Simulation summary

At the PBEsol+SOC level, MnCd3S3Se (Amm2) (biaxial ε∥ = +2%, (001) plane) shows a net magnetic moment μ of 0.62 μB per atom. At the DFT-HSE06 level, Sn3Se2Te (Cmc21) (remark: doubtful: it includes the strain energy of another functional's geometry) shows an energy relative to the P-3m1 phase of 59.36 meV per atom. According to PBEsol+DMFT, Pt3Co3ReMn2V3 (P-1) (+1.5% (100) biaxial strain, out-of-plane dimension fixed) has a max. long-lived d moment (PM state) of 2.122 μB and a maximum short-time (τ = 0) d-shell moment of 2.795 μB. According to DFT-PBEsol, Sc2Te3 (scandium sesquitelluride) (Fddd) (pressure: 1 GPa) has a V/N of 27.9 Å^3/atom. As measured, Sc2Te3 (Fddd) at ambient pressure has a volume of 29.41 Å³/atom (298 K, diffraction). At the DFT-HSE06 level, Al6Ag2NiMo (Amm2) (-1% axial strain in the [100] direction) shows a calculated band-gap energy of 0.00 eV. According to RPA@r²SCAN, SnAgSb (F-43m) has a ΔEf of 0.13 eV atom⁻¹. At the PBEsol+DMFT level, TaVPt2Se8 (P-1) shows a max. long-lived d moment (PM state) of 2.003 μB and a maximum short-time (τ = 0) d-shell moment of 2.447 μB. At the DFT (LDA) level, SnZr2 (P63/mmc) (remark: doubtful) shows a density of states within about 0.2 eV of the Fermi energy of 0.436 states/eV per atom.